At the HSE06 level, the Cs5CuSb2(10-10) surface in R-3m (9.2 Å film) (remark: doubtful: the gap is so narrow that the bands may be crossed or inverted) shows a calculated minimum direct band gap of 0.162 eV.

According to LDA, the anticotunnite dilithium oxide(010) surface (9.3 Å film) has a calculated minimum direct band gap of 2.815 eV.

At the HSEsol level, a sheet of ordered Hf0.75Ti0.25S0.5Se1.5 in C2 (1 layer) shows a calculated minimum direct band gap of 0.908 eV.

At the HSE06 level, Tl2Cu2HfS4 in C2/m shows a calculated minimum direct band gap of 1.259 eV.

According to HISS+SOC, the (110) surface of RbSiH3 in P21/m (14.0 Å film) has a calculated minimum direct band gap of 3.426 eV.

According to mBEEF, the orthorhombic perovskite scandium orthoaluminate(100) surface (10.4 Å film) has a calculated minimum direct band gap of 3.688 eV.

At the r2SCAN level, the (010) facet of CdAs2 (cadmium diarsenide) in P21/c (8.0 Å film) shows a calculated minimum direct band gap of 0.435 eV.

According to HSE06, the (100) surface of Ag2GeSTe2 in Cmc21 (13.0 Å film) has a calculated minimum direct band gap of 1.195 eV.

According to HSE12, a sheet of BiSeI (bismuth selenide iodide) in P21/m (1 layer) has a calculated minimum direct band gap of 2.897 eV. When BiSeI (Pnma) is measured, the smallest direct gap is 1.39 eV (film, room-temperature photoluminescence peak).

According to HISS, MgCu2GeSe4 in I-42m has a calculated minimum direct band gap of 1.740 eV and a hole effective mass (harmonic mean over directions) of 0.375 m_0.

According to WC, the tetragonal CsAgCl2(100) surface (7.4 Å film) has a calculated minimum direct band gap of 2.610 eV.

At the HSE06 level, the LiYPo2(11-20) surface in R-3m (13.1 Å film) shows a calculated minimum direct band gap of 1.642 eV.

According to HSE06, the NbVO5(100) surface in P4/nmm (6.8 Å film) has a calculated minimum direct band gap of 4.510 eV.

At the HLE17 level, BiSeBr (bismuth selenide bromide) in P3m1 shows a calculated minimum direct band gap of 1.917 eV. When BiSeBr (Pnma) is measured, the smallest direct gap is 1.54 eV (film, room-temperature photoluminescence peak).

According to HISS+SOC, the (010) surface of RbK2SnSb3 in Cm (4.3 Å film) has a calculated minimum direct band gap of 0.592 eV.

At the WC level, the L-Mg2NF(001) surface (7.5 Å film) shows a calculated minimum direct band gap of 2.080 eV.